Calculated properties

MoSeTe [P-6m2], applied [11-20]–[0001] shear of +3% / r2SCAN+rVV10 (remark: without LO-TO splitting) / maximum zone-center phonon frequency (no LO-TO splitting): 341 cm^-1
Cu3NbTe2S2 [Cmm2] / MACE-MPA-0+D3(BJ) (machine-learned potential) (remark: without LO-TO splitting) / maximum zone-center phonon frequency (no LO-TO splitting): 398 cm^-1
c-BP, under uniaxial strain of +3% in the [111] direction / PBE+D3(BJ) (remark: without LO-TO splitting) / maximum zone-center phonon frequency (no LO-TO splitting): 813 cm^-1; vs lab value: unstrained BP (zinc blende, F-43m): highest zone-centre phonon 794 cm⁻¹ (300 K, Raman scattering)
Ba2GaTaO6 [P4/mmm], (100)-plane biaxial strain: +2.4%, cell clamped out of plane / MACE-MPA-0 (machine-learned potential) (remark: without LO-TO splitting) / maximum zone-center phonon frequency (no LO-TO splitting): 644 cm^-1
Mg2SnGeO6 [R3], at 8 GPa / rigid-ion Morse (force field) (remark: without LO-TO splitting) / maximum zone-center phonon frequency (no LO-TO splitting): 845 cm^-1
NbP [I41md], (001)-plane biaxial strain: +2.25%, cell clamped out of plane / PET-OMat-S (machine-learned potential) (remark: without LO-TO splitting) / maximum zone-center phonon frequency (no LO-TO splitting): 345 cm^-1; vs lab value: unstrained NbP (I41md): highest zone-centre phonon 391 cm⁻¹ (single crystal, Raman at room temperature)
SnSrHf2O6 [P4/mmm] / MACE-MPA-0 (machine-learned potential) (remark: without LO-TO splitting) / maximum zone-center phonon frequency (no LO-TO splitting): 768 cm^-1
SnSiO4 [Cmmm], applied [001]–[010] shear of +2.25% / DFT (LDA) (remark: without LO-TO splitting) / maximum zone-center phonon frequency (no LO-TO splitting): 848 cm^-1